- HfTe2, Bi substituting for Te in a sheet, 1 in 24: r2SCAN (remark: doubtful: it includes the strain energy of another functional's geometry) substitution energy 1.92 eV
- alpha-TiPt, point defect Zn(Pt), 1 out of 16: PBE density of states within about 0.4 eV of the Fermi level 1.015 states/eV per atom
- AlB5N6 (Cm), neutral point defect v(N) (site 1 of 6), periodic cell with 36 atoms: r2SCAN calculated widest gap near the Fermi level 1.055 eV, calculated gap between filled and empty levels 0.950 eV
- SiO2 (Ima2), point defect N(O) (site 3 of 3), x_N = 4.17%: PW91 net spin moment of the cell 1 μB, largest spin moment on one atom 0.704 μB
- W2Mo2S7Se (Pm), neutral S-on-Mo antisite (next to 6 S), 24-atom cell: PBE+D3(BJ) mean outward shift of the defect site's first shell of neighbours 0.022 Å, largest shift of a host atom 0.057 Å
- FeTi2P2Cl2 (P1): PBEsol (remark: doubtful: a missing or small moment may come from starting with too little spin, or none) lattice constant a 3.263 Å, lattice constant b 5.766 Å, lattice constant c 6.578 Å
- Sr2Ca2InBi (Pmm2): WC density of states within about 0.4 eV of the Fermi level 0.678 states/eV per atom
- TaS2, freestanding sheet: r2SCAN density of states within about 0.4 eV of the Fermi level 0.447 states/eV per atom
- VSnS4 (P2/m): SevenNet-0 (machine-learned potential) (remark: doubtful: it includes the strain energy of another functional's geometry) energy of formation -0.56 eV/atom
- ZnBi2O6 (P42/mnm): WC calculated band gap 0.00 eV; vs lab value: optical gap = 1.7 eV (diffuse reflectance)
- β-ZrSi, (001) surface, 9.4 Å thick film: PBE density of states within about 0.2 eV of the Fermi level 0.327 states/eV per atom
- trigonal LiNbO3, (11-20) surface, 10.4 Å thick film: HSE06@PBE calculated band gap 5.04 eV; vs lab value: bulk LiNbO3 (R3c): optical gap = 3.81 eV (powder, direct allowed Tauc fit, UV-Visible Tauc plot)
- HfGe2TiO8 (I-4): MACE-MPA-0+D3(BJ) (machine-learned potential) shear modulus (Hill average) 81.37 GPa, Young's modulus (Hill average) 216.7 GPa, elastic constant C11 422.4 GPa, elastic constant C12 157.2 GPa, elastic constant C13 133.4 GPa, elastic constant C33 280.7 GPa
- Ge4HfSn2SiO16 (P1): PBE (remark: doubtful: it includes the strain energy of another functional's geometry) energy of formation -1.77 eV/atom
- TaNbTe8 (P422): PBEsol bulk modulus 40 GPa
- Sb2Se3 (Pnma), freestanding sheet, layer number N = 1: PBE0@PBE ionization energy 5.83 eV; vs lab value: Sb2Se3 (orthorhombic, Pbnm setting, Pnma): ionisation energy = 5.13 eV ((100) face, XPS valence band edge and secondary electron cut-off)
- WMoTe4 (Pmn21), freestanding sheet, layer number N = 1: optB88-vdW (remark: doubtful: it includes the strain energy of another functional's geometry) energy of formation -0.06 eV/atom
- MgCdS2 (P3m1), (11-20) surface, 8.1 Å thick film: HSE06@PBE calculated smallest direct gap 3.599 eV
- wurtzite MgTe (P63mc), (10-10) surface, 16.0 Å thick film: WC ionization energy 5.85 eV
- Hf2Ta3C5 (I4/mmm), (110) surface, 6.8 Å thick film: MACE-MPA-0 (machine-learned potential) surface energy 1.95 J/m2
- TiTa2Ru3 (P4/mmm): PBEsol bulk modulus 260 GPa
- Ge2As2Te5 (P-3m1), Al substituting for Ge, 1 in 8: RPBE (remark: doubtful: it includes the strain energy of another functional's geometry) substitution energy -0.24 eV
- NiCuAl (P3m1), (11-20) surface, 5.4 Å thick film: PBE work function 4.24 eV
- Nb2VSnO8 (Imm2): LDA calculated band gap 0.00 eV